MnGeSe4 (P2/m); TASK; calculated energy band gap 0.00 eV
NbMoS3Se (Pm), two-dimensional (2D) nanosheet, 4 layers; HSE03; calculated energy band gap 0.00 eV
(100)-oriented ScRuPtSn surface (I-4m2), 8.6 Å film; HSE06; calculated energy band gap 0.00 eV
(010)-oriented CuSnBiTe3 surface (P21/m), 8.5 Å film; HSE06; calculated energy band gap 1.19 eV
(101)-oriented TiMo2Ga2 surface (P4/mbm), 9.1 Å film; HSE06; calculated energy band gap 0.00 eV
ZrTaN3 (Pnma); LDA; calculated energy band gap 0.00 eV
HfTa2Mn3, (110)-oriented slab, about 9 Å thick; HSE06; calculated energy band gap 0.00 eV
AlBiTaNbO8 (P2); HSE06; calculated energy band gap 3.62 eV
NbAs2 (C2/m), (100) surface, 12.2 Å film; HSE06; calculated energy band gap 0.00 eV; vs measured: bulk NbAs2 (C2/m): band gap 0 eV (a metal, no gap)
Ta8Cr (I4/mmm); HSE06; calculated energy band gap 0.00 eV
Ru2SbAsS2 (P21); LC-ωPBE; calculated energy band gap 6.36 eV
(11-20)-oriented C40 titanium disilicide surface (P6222), 6.2 Å film; r2SCAN; calculated energy band gap 0.00 eV; vs measured: bulk TiSi2 (ε): band gap 0 eV (metallic, no gap)
(101)-oriented Fe5Ir surface (P4/mmm), 10.7 Å film; HISS; calculated energy band gap 0.00 eV
Nb2WSe6 (C2/m); r2SCAN+D3(BJ); calculated energy band gap 0.00 eV
(110)-oriented TiW2Mn surface (F-43m), 8.6 Å film; PBEsol; calculated energy band gap 0.00 eV
ordered Cs0.75Na0.25Te (Immm); SCAN+rVV10; calculated energy band gap 0.48 eV
(100)-oriented Cs2OsCl5Br surface (I4mm), 10.9 Å film; HSE12s; calculated energy band gap 1.61 eV
(110)-oriented Hf2ZrCo3 surface (P4/mmm), 6.6 Å film; HSE06; calculated energy band gap 0.00 eV
(110)-oriented MnFe3Ni2 surface (P4mm), 6.0 Å film; HSE06; calculated energy band gap 0.00 eV
V2Rh3 (Immm), (001) surface, 6.9 Å film; r2SCAN; calculated energy band gap 0.00 eV
(100)-oriented LaIrAuGa2 surface (P4/nmm), 4.3 Å film; r2SCAN; calculated energy band gap 0.00 eV
(100)-oriented ZrMn2B2 surface (I4/mmm), 11.8 Å film; PBEsol; calculated energy band gap 0.00 eV
SiC (R3m), sheet, 1 layer; HISS; calculated energy band gap 3.68 eV; vs measured: bulk SiC (4H, P63mc): band gap 3.25 eV (indirect)
Mg3RhCu2In3 (P-62m), (10-10) surface, 13.1 Å film; HSE06; calculated energy band gap 0.00 eV
Ti2NbZn3 (P4/mmm); MS0; calculated energy band gap 0.00 eV
Ag2Al (C2/c); BEEF-vdW; calculated energy band gap 0.00 eV
V2Mo3Cr4 (P-3m1); LDA; calculated energy band gap 0.00 eV
(100)-oriented AgIn5Sb surface (I4mm), 4.9 Å film; HSE06; calculated energy band gap 0.00 eV
Bi2Te2S (C2/m); rev-vdW-DF2; calculated energy band gap 0.18 eV; vs measured: Bi2Te2S (R-3m): band gap 0.22 eV (polycrystal, from the Seebeck coefficient against temperature)
(100)-oriented molybdenum diphosphide surface (Cmc21), 4.7 Å film; r2SCAN+rVV10; calculated energy band gap 0.00 eV; vs measured: bulk MoP2 (orthorhombic Cmc21): band gap 0 eV (metallic, no gap)
(11-20)-oriented SrNiGe2 surface (R-3m), 8.0 Å film; BEEF-vdW; calculated energy band gap 0.00 eV
LiCN4H2O (P-1); r2SCAN+D3(BJ); calculated energy band gap 4.62 eV